Computed values

Crystal & Space group & Case & Method & Remark & Result & measured \\
\hline
rhombohedral bismuth & R-3m & - & LDA & doubtful & density of states within about 0.4 eV of the Fermi energy 0.182 states/eV per atom & - \\
Ga-Sn compound GaSn11 & Cm & -2.4% biaxial strain in the (001) plane, other dimensions held & PBE+D3(BJ) & - & density of states within about 0.4 eV of the Fermi energy 0.444 states/eV per atom & - \\
zirconium tantalum niobium nitride ZrTaNbN3 & C2/m & - & LDA & doubtful: the cells may differ in a second way, such as a distortion that only some of them made, so their differences needn't come from the stated change & density of states within about 0.4 eV of the Fermi energy 0.359 states/eV per atom & - \\
TaMo2ReS8 & Pmm2 & - & r²SCAN+rVV10 & - & density of states within about 0.4 eV of the Fermi energy 0.364 states/eV per atom & - \\
KFe2Hg9 & P6/mmm & - & PBE & - & density of states within about 0.4 eV of the Fermi energy 0.800 states/eV per atom; DOS spin polarization near EF -55.90 %; largest atomic spin magnetic moment 2.812 μ_B & - \\
WMoP2I2 & Pmc21 & - & r²SCAN+D3(BJ) & - & density of states within about 0.4 eV of the Fermi energy 0.545 states/eV per atom & - \\
chromium tungsten vanadium oxide CrWVO6 & P-421m & -1.2% biaxial strain in the (001) plane & PBEsol & - & density of states within about 0.4 eV of the Fermi energy 0.374 states/eV per atom; DOS spin polarization near EF 47.04 %; largest atomic spin magnetic moment 2.709 μ_B; E_strained − E_unstrained 3.991 meV per atom; average of the two in-plane principal stresses (tension taken as positive) -4.848 GPa & - \\
Nb8CN7 & C2/m & +1% uniaxial strain along [100] & PBEsol & - & density of states within about 0.4 eV of the Fermi energy 0.273 states/eV per atom; E_strained − E_unstrained 1.527 meV per atom; axial stress under uniaxial loading (tensile positive) 5.016 GPa & - \\
hafnium zirconium tantalum nitride HfZr2TaN4 & P3m1 & -0.5% biaxial strain in the (0001) plane & PBE & - & density of states within about 0.4 eV of the Fermi energy 0.328 states/eV per atom; E_strained − E_unstrained 1.127 meV per atom; average of the two in-plane principal stresses (tension taken as positive) -2.927 GPa & - \\
WCo & Pm-3m & - & LDA (VWN) & - & density of states within about 0.4 eV of the Fermi energy 1.587 states/eV per atom; largest atomic spin magnetic moment 0.815 μ_B & - \\
Nb-Sn compound NbSn2 & Fddd & +1% uniaxial strain along [010], other dimensions held & LDA & - & density of states within about 0.4 eV of the Fermi energy 0.522 states/eV per atom; E_strained − E_unstrained 1.122 meV per atom; axial stress under uniaxial loading (tensile positive) 1.834 GPa & - \\
copper manganese antimonide CuMnSb & I-4m2 & - & SCAN & - & density of states within about 0.4 eV of the Fermi energy 0.207 states/eV per atom; largest atomic spin magnetic moment 4.153 μ_B & CuMnSb (F-43m): ordered moment 3.4 μB (for Mn, 10 K, time-of-flight neutron powder diffraction refinement) \\
cobalt hafnium zirconium silicide Co6HfZr2Si6 & C2/m & - & MS2 & - & density of states within about 0.4 eV of the Fermi energy 0.427 states/eV per atom & - \\
CGe4Si7 & Cm & - & LDA & - & density of states within about 0.4 eV of the Fermi energy 0.101 states/eV per atom & - \\
Rh-Co compound RhCo & P-3m1 & - & PBE & - & density of states within about 0.4 eV of the Fermi energy 1.243 states/eV per atom; largest atomic spin magnetic moment 1.817 μ_B & - \\
Ga3B3N5P & P3m1 & on the lattice of Al3B3N5P & rev-vdW-DF2 & - & density of states within about 0.4 eV of the Fermi energy 0.137 states/eV per atom & - \\
hafnium niobium oxide HfNb3O8 & C2/m & - & LDA (VWN) & - & density of states within about 0.4 eV of the Fermi energy 0.526 states/eV per atom & - \\
δ-tantalum nitride & - & - & r2SCAN & - & density of states within about 0.4 eV of the Fermi energy 0.394 states/eV per atom & - \\
TiNbVN3 & P-6m2 & P-6m2 order with 0% unlike pairs & PW91 & - & density of states within about 0.4 eV of the Fermi energy 0.447 states/eV per atom & - \\
Fe-Mo compound FeMo2 & P-3m1 & P-3m1 order with 50% unlike pairs & r²SCAN+rVV10 & - & density of states within about 0.4 eV of the Fermi energy 0.620 states/eV per atom; DOS spin polarization near EF 12.70 %; largest atomic spin magnetic moment 2.743 μ_B & - \\
cobalt copper aluminum oxide CoCuAl4O8 & F-43m & - & PBEsol & doubtful & density of states within about 0.4 eV of the Fermi energy 0.340 states/eV per atom; DOS spin polarization near EF -88.72 % & - \\
Al4HfZrC5 & R3m & at 4.5 GPa & BLYP & - & density of states within about 0.4 eV of the Fermi energy 0.150 states/eV per atom & - \\
Hf5ZrN6 & C2/m & - & PBEsol & - & density of states within about 0.4 eV of the Fermi energy 0.296 states/eV per atom & - \\
TaAsO & P21/c & - & TPSS & - & density of states within about 0.4 eV of the Fermi energy 0.411 states/eV per atom & - \\